First-principles data

At the PBEsol level, tetragonal NbRhNi2 (P4/mmm, #123) shows a formation energy from the elements of -0.39 eV per atom.
According to HSE06, rhombohedral In5N2P2As (R3m, #160) has a volume of 21.8 Å^3/atom.
According to PET-OMAD-S (machine-learned potential), orthorhombic Ti2SiGe (Pmmm, #47) (remark: without LO-TO splitting) has an ω_max(Γ) of 362 cm^-1.
According to PET-OMAD-S (machine-learned potential), 4H-germanium (started as P63/mmc) has a lattice thermal conductivity at 300 K, averaged over x, y and z of 29.12 W m⁻¹ K⁻¹, a κL (⊥ c, 300 K) of 29.77 W m⁻¹ K⁻¹, a lattice thermal conductivity κL along c at 300 K of 27.81 W m⁻¹ K⁻¹ and an isotopically pure lattice thermal conductivity κ_pure at 300 K, averaged over x, y and z of 31.88 W m⁻¹ K⁻¹. Experiment gives Ge (Fd-3m) a thermal conductivity of 0.63 W/(cm K). Experiment gives Ge (cubic, Fd-3m) a thermal conductivity of 0.59 W/(cm K). Experiment gives Ge (diamond, Fd-3m) a thermal conductivity of 59.9 W/(m K) (300 K).
At the PBEsol level, orthorhombic Hf2AuB2 (Cmmm, #65) shows a density of states within about 0.2 eV of the Fermi energy of 0.397 states/eV per atom, a GH of 89.30 GPa, a VRH-averaged elastic modulus E of 231.4 GPa, a ħω_p (directional average) of 5.523 eV, a directionally averaged resistivity–mean free path product of 10.66 10⁻¹⁶ Ω m² and a Poisson's ratio (Hill) of 0.296.
At the rVV10 level, Hf4Si2AsPTe4 (I-42m) shows a formation energy from the elements of -0.67 eV per atom.
At the PBEsol level, orthorhombic Sr2IrPtCN (F222, #22) shows a computed band gap of 0.00 eV.
At the HSE06 level, K2ScTlI6 (R3) shows a computed minimum direct band gap of 3.413 eV.
At the G0W0+BSE level, monoclinic NaAg2TiF7 (Cm, #8) shows a lowest direct exciton binding energy of 1.554 eV, an EX (lowest bright state) of 3.212 eV and a 589 nm refractive index with excitonic contributions included of 1.732.
According to r2SCAN, Mg2Co3Ga (R-3m) (-2% biaxial strain in the (0001) plane) has a density of states within about 0.2 eV of the Fermi energy of 0.326 states/eV per atom, a spin polarisation of the electronic states near the Fermi level of -25.50 %, a max. atomic spin moment ms of 1.591 μ_B, an energy difference ΔE with respect to the unstrained lattice of 10.57 meV per atom and an average in-plane stress (tensile positive) of -6.292 GPa.
According to r2SCAN, MgHg4Se4Te (I-4m2) (+3.6% biaxial strain in the (001) plane) has an energy difference ΔE with respect to the unstrained lattice of 8.534 meV per atom and an average in-plane stress (tensile positive) of 1.222 GPa.
At the DD-r2SCANH level, monoclinic Y4Te3SeS3 (C2, #5) shows a computed minimum direct band gap of 2.470 eV.
At the PBEsol level, CdZnSe2 (I-42d) shows a min. optical phonon freq. at Γ (imag. as negative) of 49.06 cm^-1, a lattice thermal conductivity at 300 K, averaged over x, y and z of 6.077 W m⁻¹ K⁻¹, a κL (⊥ c, 300 K) of 6.215 W m⁻¹ K⁻¹, a lattice thermal conductivity κL along c at 300 K of 5.799 W m⁻¹ K⁻¹ and an isotopically pure lattice thermal conductivity κ_pure at 300 K, averaged over x, y and z of 6.190 W m⁻¹ K⁻¹.
According to optB88-vdW, Lu2CCl2 (R-3m) (at 4.5 GPa) has a min. optical phonon freq. at Γ (imag. as negative) of 111.4 cm^-1.
At the OFR2 level, rhombohedral PtNi2Si4 (R-3m, #166) (at 3 GPa) shows a volume of 13.3 Å^3/atom.
According to HSE12s, cubic Zn2Si (Fm-3m, #225) (-1% biaxial strain in the (001) plane) has a density of states within about 0.2 eV of the Fermi energy of 0.166 states/eV per atom, an average electron speed at the Fermi level of 10.09 10⁵ m/s, an energy difference ΔE with respect to the unstrained lattice of 1.364 meV per atom and an average in-plane stress (tensile positive) of -1.257 GPa.
At the HSE06 level, monoclinic In2AlGaP2Sb2 (Pm, #6) shows a formation energy from the elements of -0.29 eV per atom.
According to r2SCAN, rhombohedral InRhF6 (R-3, #148) has a computed band gap of 2.20 eV.
At the HSE06 level, tetragonal BaSrZnN2 (I4mm, #107) shows a computed band gap of 1.56 eV.
According to HSE06, tetragonal MgZnO2 (P4/nmm, #129) (at 3 GPa) has a computed minimum direct band gap of 4.792 eV. Measurements on MgZnO2 (alloy, P63mc) find a band gap of 4.5 eV (film).
According to HSE06, Sc4BiTe4 (C2/m) has a computed band gap of 0.00 eV.
According to r2SCAN, Y4InGaN6 (P2/m) has a hole eff. mass (directional harmonic avg.) of 0.705 m_0.
According to PBEsol, rhombohedral Sr2LaNbO6 (R-3, #148) has a static dielectric constant of 56.3. Experimentally, Sr(La0.5Nb0.5)O3 (alloy, P21/c) has a static permittivity of 27.5 (ceramic, at 8.3 GHz).
According to HISS+SOC, BaCaAg2AsP (C2/m) (remark: doubtful) has a CBM effective mass of 0.58 m_0.